Simulation summary

We ran MEAM (force field) on Ni₆Pd (space group No. 71) and found that its Voigt–Reuss–Hill shear modulus is 80.75 GPa, its Hill-averaged Young's modulus is 211.8 GPa, its Poisson's ratio (Hill) is 0.312, its longitudinal wave velocity of the polycrystalline aggregate is 5.604 km/s, its polycrystalline transverse sound velocity is 2.932 km/s and its Debye temperature ΘD from the average sound velocity is 431.6 K.
We ran WC on FNaNb₄O₅ (space group No. 123) (+2% (001) biaxial strain) and found that its density of electronic states g(E) within roughly 0.4 eV on either side of the Fermi level is 0.250 states/eV per atom.
When hexagonal sodium phosphide is calculated with PET-OMAD-S (machine-learned potential), the average volume per atom is 23.2 Å3/atom. When Na3P (P63/mmc) is measured, the volume is 23.32 Å³/atom (165 K, diffraction).
We ran MACE-MPA-0 (machine-learned potential) on Ge₃Si₅Ti₈ (space group No. 6) and found that its average volume per atom is 15.2 Å3/atom.
When Al₅Nb (space group No. 182) (+1.6% axial strain in the [0001] direction) is calculated with optB88-vdW, the average volume per atom is 16.8 Å3/atom.
When NbCu (space group R-3m) is calculated with WC, the density of electronic states g(E) within roughly 0.2 eV on either side of the Fermi level is 0.893 states/eV per atom.
When NbTi₅ (space group No. 25) is calculated with GGA-PBEsol, the distance from titanium to the furthest atom in its first coordination sphere is 3.016 Å.
When ReSSe (space group No. 2) (-2% (001) biaxial strain) is calculated with PBE+D3(BJ), the electron band mass is 1.13 m_e.
When MoN₅W₄ (space group No. 187) is calculated with GGA-PBE (remark: doubtful), the density of electronic states g(E) within roughly 0.2 eV on either side of the Fermi level is 0.560 states/eV per atom.
When Mo2S3Te (space group P3m1) is calculated with GW (G₀W₀@PBE), the calculated lowest direct bandgap is 1.387 eV.
When CoAu2Cu (space group C2/m) (-1% biaxial strain in the (100) plane) is calculated with revPBE, the density of electronic states g(E) within roughly 0.2 eV on either side of the Fermi level is 0.919 states/eV per atom, the average vF is 2.929 10⁵ m/s, the degree of spin polarisation around EF is -68.40 % and the largest local spin magnetic moment μ_spin is 1.710 μ_B.
When SeTeZn₂ (space group No. 160) (-3% (0001) biaxial strain) is calculated with PET-MAD-S 1.6 (machine-learned potential), the strain energy per atom is 16.49 meV per atom and the average in-plane stress (tensile positive) is -3.603 GPa.
When Be₂IP (space group No. 156) (lattice parameters set to Be₂AsI values) is calculated with PBE+D3(BJ), the bulk elastic modulus is 28 GPa.
We ran GFN1-xTB (tight binding) on hcp ruthenium (space group No. 194) (+3% (101̄0) biaxial strain) and found that its strain energy per atom is 35.41 meV per atom and its average in-plane stress (tensile positive) is 11.81 GPa.
We ran PET-OMAD-S (machine-learned potential) on Ge3Si3N8 (space group P-6) (-2.25% biaxial strain in the (0001) plane) and found that its average volume per atom is 11.0 Å3/atom.
We ran PET-OMat-S (machine-learned potential) on Ge₂N₈Si₃Sn (space group No. 6) (+2% [010] uniaxial strain, lateral dimensions fixed) and found that its strain energy per atom is 5.718 meV per atom and its uniaxial stress (tension positive) is 7.323 GPa.
We ran DFT-LDA on wurtzite aluminum arsenide (space group No. 186) and found that its average volume per atom is 22.3 Å3/atom. When AlAs (F-43m) is measured, the volume is 22.67 Å³/atom (diffraction).
We ran PBE+D2 on AsGa₄P₃ (space group No. 215) (remark: doubtful: it includes the strain energy of another functional's geometry) and found that its formation energy is -0.41 eV atom⁻¹.
We ran HSE06 hybrid DFT on RuTiO4 (space group Cmmm) and found that its largest local spin magnetic moment μ_spin is 1.217 μ_B.
When tungsten (space group No. 229) (-1% (110) biaxial strain) is calculated with GFN1-xTB (tight binding), the average volume per atom is 16.9 Å3/atom. As measured, unstrained W (Im-3m) has a volume of 15.85 Å³/atom (diffraction).
We ran GGA-PBE on AuCoSe₄ (space group No. 14) (+1% (001) biaxial strain) and found that its density of electronic states g(E) within roughly 0.4 eV on either side of the Fermi level is 0.539 states/eV per atom, its strain energy per atom is 1.473 meV per atom and its average in-plane stress (tensile positive) is 1.226 GPa.
When LiBr (space group F-43m) is calculated with PET-OMAD-S (machine-learned potential), the average volume per atom is 24.5 Å3/atom. In the lab, LiBr (Fm-3m) shows a volume of 20.81 Å³/atom (diffraction).
When GdGa2AlO6 (space group R3) is calculated with GGA-PBEsol, the mass per unit volume is 6.739 g/cm³, the mean nearest-neighbour distance is 1.946 Å, the lattice parameter along the a axis is 5.142 Å, the lattice parameter c is 13.55 Å and the mean distance d_avg of the 6 nearest atoms from the Gd site is 2.338 Å.
We ran GGA-PBE on a nanosheet of SSeW (biaxial strain ε∥ = -2.4%) (remark: without LO-TO splitting) and found that its ω_max(Γ) is 421 cm⁻¹.